crystal  symmetry  method  volume [Å³ per atom]  expt.
Nb6O13  C2/m, #12  DFT (r2SCAN)  13.7  -
SnGaSr  P-6m2, #187  DFT (r2SCAN)  28.6  SnGaSr (P63/mmc): volume = 27.91 Å³/atom (diffraction)
TiSiTe3  R-3, #148  r²SCAN+rVV10  28.6  -
Ga11Mg3  Immm, #71  DFT (r2SCAN)  18.4  -
Ti3CP  Cmcm, #63  DFT (r2SCAN)  13.0  -
CsBePuS3  P21/m  r²SCAN+rVV10  27.6  -
AlGaIr2Ta2Li2  P-4m2, #115  DFT (r2SCAN)  14.3  -
Sn2Cu  I4/mcm, #140  DFT (r2SCAN)  20.8  -
Pt4AgBi  F-43m  DFT (r2SCAN)  18.1  -
Pa2Cs2Se5  Cmce, #64  r²SCAN+rVV10  30.9  -
CsRbCu2S2  P21/m  r²SCAN+rVV10  30.8  -
AlPt2HfLa  I-4m2, #119  DFT (r2SCAN)  21.3  -
C4H6CdO6  P-1, #2  r²SCAN+rVV10  9.6  -
YAg2GeSe4  Cm  DFT (r2SCAN)  23.0  -
IrSc3Si3  Pnma, #62  DFT (r2SCAN)  17.0  -
La2Ni3Zn  Fmmm  DFT (r2SCAN)  20.0  -
Rb2AgInBr6  P21/c  r²SCAN+rVV10  31.5  -
InCuIrSc  F-43m, #216  DFT (r2SCAN)  16.6  -
TbSb2O4Cl  P4/mmm  DFT (r2SCAN)  15.7  -
Mg2RhAg2  Cmmm  DFT (r2SCAN)  17.1  -
C13H15ClN2O4  P-1, #2  r²SCAN+rVV10  9.2  -
LiTiP2O7 (lithium titanium pyrophosphate)  P21, #4  r²SCAN+U  12.2  -
C7H11N3O3  P-1  r²SCAN+rVV10  8.7  volume = 9.30 Å³/atom (293 K, diffraction)
PtCoLa4  C2/c, #15  DFT (r2SCAN)  29.8  -